{"formula": "fluorite-type SnO₂", "sg": "Fm-3m, cubic", "xc": "HSE06", "calculated electronic band gap [eV]": 1.82, "observed": "SnO2 (P42/mnm): band gap 3.6 eV (300 K, optical)"}
{"formula": "HfTiFe3As2", "sg": "R3m", "case": "2 + 2 superlattice", "xc": "r2SCAN", "calculated electronic band gap [eV]": 0.79}
{"formula": "monoclinic HgZnS₂", "sg": "Cm, monoclinic", "xc": "GLLB-SC", "calculated electronic band gap [eV]": 1.37}
{"formula": "orthorhombic LaCoInGaBi", "sg": "Pmmm, orthorhombic", "case": "(1+1) SL", "xc": "MVS", "calculated electronic band gap [eV]": 0.00}
{"formula": "phi-AgIn₂", "sg": "I4/mcm, tetragonal", "xc": "HSE06", "calculated electronic band gap [eV]": 0.00, "observed": "band gap 0 eV (C16, a metal, no gap)"}
{"formula": "monoclinic CoPdPt₆Si₂Ge₂", "sg": "Pm, monoclinic", "case": "(1+1) SL", "xc": "HSE06", "calculated electronic band gap [eV]": 0.00}
{"formula": "NiAs-type ScTe", "xc": "HSE06", "calculated electronic band gap [eV]": 0.00}
{"formula": "hexagonal AlSb", "sg": "P6₃/mmc, hexagonal", "xc": "HSE06", "calculated electronic band gap [eV]": 0.00, "observed": "AlSb (phase not stated): band gap 1.6 eV (indirect, conduction minimum at X)"}